compound, space group, system, theory, result, experiment
GaAlAsSb, Pmm2, "(100) surface, 10.5 Å film", HISS, IP 5.32 eV, -
Fe4Co6NiPd5, P-1, -, HSE06, calculated band-gap energy 0.00 eV, -
CdS (cadmium sulphide), #160, "Se_{S} (site 3 of 3), 1 in 12", r2SCAN+D3(BJ)-ATM, calculated largest spacing between adjacent energy levels near the Fermi level 1.556 eV; calculated HOMO-LUMO gap 1.556 eV, undoped CdS (P63mc): band gap = 2.5 eV
Ta2NbW5, #115, "Ti_{Nb}, 1 in 4", r2SCAN, unit-cell edge length a 4.530 angstrom; c-axis lattice parameter 6.419 angstrom; average distance from the dopant site to its 8 nearest neighbors 2.787 angstrom; relative variation of the volume per atom -0.336 %, -
Au8CuIn2, #71, "Cu_{i}[0], 33-atom cell", r2SCAN, maximum change in position of a host atom 0.196 angstrom, -
Ru2PtAl3, -, "(101) film, about 11 Å thick ({310} on the underlying cubic axes), with Ge for the outermost Al", PBEsol, mean distance to the closest neighbouring atom 2.525 angstrom; out-of-plane distance between the outermost atoms 10.32 angstrom; distance from a substituent to the closest unsubstituted atom of the slab 2.507 angstrom, -
φ-AgIn2, #140, "Na_{In}, 1 in 16", PET-MAD-S 1.6 (machine-learned potential), substitution energy -0.51 eV, -
Ti4Nb2CN5, #12, "O_{N} (site 3 of 3), 1 in 15", HSE06, substitution energy -1.62 eV, -